DFT results

At the HSE06 level, a (100) film of Ba2CdB2O6 (about 8 Å thick, with Sr for the outermost Ba) shows a computed band gap of 4.2 eV.

At the EV93 level, CaMg2Cu4 (I4/mcm) shows a computed band gap of 0.0 eV.

At the HSE06 level, a (010)-oriented surface of Cs2PdSb2 (No. 63) (thickness t = 15.1 Å) (remark: doubtful: the k-points may have missed a band edge, or a crossing of bands) shows a computed band gap of 1.3 eV.

According to r2SCAN, Sr2NH (No. 166) has a computed band gap of 2.1 eV.

According to BEEF-vdW, a (100)-oriented surface of ZrTa2N (No. 129) (thickness t = 4.9 Å) has a computed band gap of 0.0 eV.

According to HSE06, a (100)-oriented slab of Ta4Co5 (roughly 12 Å in thickness, a {110} face of the cubic parent, outermost cobalt substituted with rhodium) has a computed band gap of 0.0 eV.

At the optB88-vdW level, Ti3V2C5 (No. 12) shows a computed band gap of 0.0 eV.

At the TM level, BaSn2Te3 (No. 15) shows a computed band gap of 1.0 eV.

At the LDA level, an atomically thin sheet of MoSSe (No. 160) (layer count 4) shows a computed band gap of 0.8 eV. In experiments on MoSSe (Janus 1H monolayer, P3m1), the optical gap is 1.75 eV (monolayer, 77 K, photoluminescence).

At the mTASK level, Zr2N2O (I4/mmm) shows a computed band gap of 2.6 eV.

At the HSE06 level, AcSCl (F-43m) shows a computed band gap of 4.7 eV.

According to HISS, a (100)-oriented surface of ordered Cs0.5Li0.5Cl (No. 129) (thickness t = 12.1 Å) has a computed band gap of 6.6 eV.

According to HSE06, a (010)-oriented surface of Pb4SnSSe4 (No. 12) (thickness t = 6.4 Å) has a computed band gap of 0.0 eV.

According to rVV10, a sheet of TaW2S3Se3 (Cm) (2 layers) has a computed band gap of 0.0 eV.

At the PBEsol level, a (100)-oriented surface of GdScSb (No. 129) (thickness t = 8.6 Å) shows a computed band gap of 0.0 eV.

At the HISS level, a (100)-oriented surface of Ag2GeSSe2 (No. 36) (thickness t = 12.1 Å) shows a computed band gap of 2.1 eV.